## dehydroxylated pyrophyllite (Al$_{2}$Si$_{4}$O$_{11}$) (P$\bar{1}$, no. 2)
rVV10 results
lattice constant a: 5.230 Å
lattice constant b: 5.236 Å
lattice constant c: 9.475 Å
density: 2.537 g/cm³
mean distance to the nearest neighbour: 1.645 Å
mean distance from Si to its 4 nearest neighbours: 1.638 Å
measured: a = 5.191 Å (powder X-ray diffraction, on the paper's own axes)

## Mn$_{6}$InGaC$_{2}$ (Fm$\bar{3}$m, no. 225), uniaxially strained by -2% along [001]
DFT-r2SCAN results
net magnetic moment: 1.9 μB/atom

## MgLa3O (Pm-3m)
vdW-DF2 results
theoretical band gap: 0.0 eV

## CaLa$_{2}$SnO$_{6}$ (R3, no. 146)
DFT-PBEsol results
remark: without LO-TO splitting
highest zone-center phonon frequency: 612 cm-1